With PBE, we obtain for cubic BaF [Fm-3m] a formation energy per atom of -2.51 eV per atom.
Calculations on Mn(OH)3 [P3] with r2SCAN+rVV10 yield a theoretical density of 3.42 g/cm³, an energy relative to competing phases of 28 meV per atom, a crystal binding energy relative to isolated atoms of 4.15 eV per atom and a DOS at EF of 0.02 per eV per atom.
With r2SCAN+U, we obtain for cubic Cs2MnVF6 [Fm-3m] a shear modulus of 36 GPa and a Young's modulus (Y) of 93 GPa.
With r2SCAN, we obtain for rhombohedral EuZr4S5 [R-3m] (remark: the magnetic order is undecided) a total magnetic moment per atom of 0.72 μB per atom.
With r2SCAN, we obtain for NaSi2O4(OH)·H2O [Fdd2] a computed band-gap energy of 5.82 eV.
Calculations on tetragonal KRh2In4 [P4/mmm] with the learned potential PET-MAD, at its own relaxed structure and not DFT's yield a V (MLIP-relaxed) of 26.11 Å3/atom.
Calculations on orthorhombic LiNiSnO4 [Imma] with r2SCAN+U yield a formation energy per atom of -1.67 eV per atom.
Calculations on Li7SbO6 [R3] with r2SCAN yield a cell volume per atom of 9.2 Å3/atom. As measured, it has a volume of 9.05 Å³/atom (diffraction).
With r2SCAN+rVV10, we obtain for tetragonal Ti5Te4 [I4/m] a bulk modulus K of 51 GPa.
Calculations on Lu2Au2Cd [P4/mbm] (no spin) with r2SCAN yield a shear modulus of 30 GPa and a Young's modulus (Y) of 80 GPa.
Calculations on rhombohedral NiMn2Cr2Se6 [R-3] with r2SCAN yield a theoretical density of 5.74 g/cm³, an energy relative to competing phases of 33 meV per atom and a crystal binding energy relative to isolated atoms of 3.79 eV per atom.
Calculations on orthorhombic CsAgMnF6 [Imma] with r2SCANh yield a computed band-gap energy of 0.00 eV.
Calculations on Mo2SiB2 [Cmcm] with r2SCAN yield a total magnetic moment per atom of 0.00 μB per atom.
With r2SCAN+rVV10, we obtain for rhombohedral Fr4CsAgBi2 [R-3m] a cell volume per atom of 48.5 Å3/atom.
With r2SCAN, we obtain for tetragonal RbGdS4 [P4/nbm] a formation energy per atom of -1.41 eV per atom.
Calculations on hexagonal Nb3Mn2Ge3O [P6_3/mcm] with r2SCAN yield a formation energy per atom of -0.70 eV per atom.